WAg2O4 (Pnn2) / DFT (LDA) / volume: 12.5 Å³/atom
ZnMoO4 (P-1) / DFT-HSE06 / lattice constant a: 6.983 Å / lattice constant b: 8.393 Å / lattice constant c: 9.789 Å / cell angle α: 97.33 degrees / cell angle β: 106.63 degrees / cell angle γ: 101.93 degrees
Nowotny–Juza CdLiP / DFT (LDA) / volume: 17.7 Å³/atom
VRu2Ge (Fm-3m) / r2SCAN+rVV10 / cohesive energy: 6.03 eV per atom
thenardite-type Cd2SiO4 / HSEsol, Reuss's bound, as under hydrostatic pressure / bulk modulus: 128 GPa; vs experiment: bulk modulus = 119.5 GPa (by diffraction, on a single crystal)
TlGaTe2 (I4/mcm) / revTPSS / energy of formation: -0.37 eV/atom
cubic perovskite MgKF3 / DFT-r2SCAN / energy of formation: -3.58 eV/atom
hcp Sc (P63/mmc) / r2SCANh / bulk modulus: 59 GPa; vs experiment: bulk modulus = 56.6 GPa (hexagonal)
Pt3Tm (Pm-3m) / DFT-PBEsol / lattice constant a: 4.028 Å; vs experiment: a = 4.042 Å (ordered Cu3Au type)
K3SbS4 (Cmc2_1) / MS2 / energy of formation: -1.01 eV/atom
Ti2Na2As2O (I4/mmm) / DFT-PBEsol / calculated band gap: 0.00 eV
RbClO3 (R3m) / PBE0 / calculated least direct gap: 7.97 eV